DFT results

* ZnTe (P6422), +2.4% biaxial strain in the (11-20) plane: WC (remark: without LO-TO splitting) top optical phonon 202 cm⁻¹ [expt.: unstrained ZnTe (zinc blende, F-43m): highest zone-centre phonon = 177 cm⁻¹ (single crystal, 300 K, off-resonance Raman)]
* BaAsF (Cmcm, no. 63): HSE06 (remark: without LO-TO splitting) top optical phonon 248 cm⁻¹
* GaVO4 (F-43m, no. 216): PBEsol (remark: without LO-TO splitting) top optical phonon 1022 cm⁻¹
* As3BN4 (P-43m, no. 215), same cell size and shape as In3BN4: SevenNet-0 (machine-learned potential) (remark: without LO-TO splitting) top optical phonon 761 cm⁻¹
* PbSn4Se5 (R-3m): MACE-MPA-0 (machine-learned potential) (remark: without LO-TO splitting) top optical phonon 152 cm⁻¹
* Br (I4/m, no. 87): r2SCAN+D3(BJ) (remark: without LO-TO splitting) top optical phonon 209 cm⁻¹ [expt.: Br (Cmce): highest zone-centre phonon = 302 cm⁻¹ (Raman spectroscopy)]
* Sr2OPo (P4/nmm), +4.5% shear strain between [001] and [110]: r²SCAN (remark: without LO-TO splitting) top optical phonon 383 cm⁻¹
* RbGaGeBr6 (P312, no. 149), same cell size and shape as RbScGeBr6: PBEsol (remark: without LO-TO splitting) top optical phonon 204 cm⁻¹
* Hf3Cu (P4/mmm, no. 123), same cell size and shape as Hf3Pd: HSE06 (remark: without LO-TO splitting) top optical phonon 142 cm⁻¹
* B2NP (I-42d, no. 122): r²SCAN (remark: without LO-TO splitting) top optical phonon 930 cm⁻¹
* In2Ga4P3Bi3 (P3m1, no. 156): PBEsol (remark: without LO-TO splitting) top optical phonon 328 cm⁻¹
* Mg3ZnNi2In3 (P-62m, no. 189): MACE-MPA-0 (machine-learned potential) (remark: without LO-TO splitting) top optical phonon 252 cm⁻¹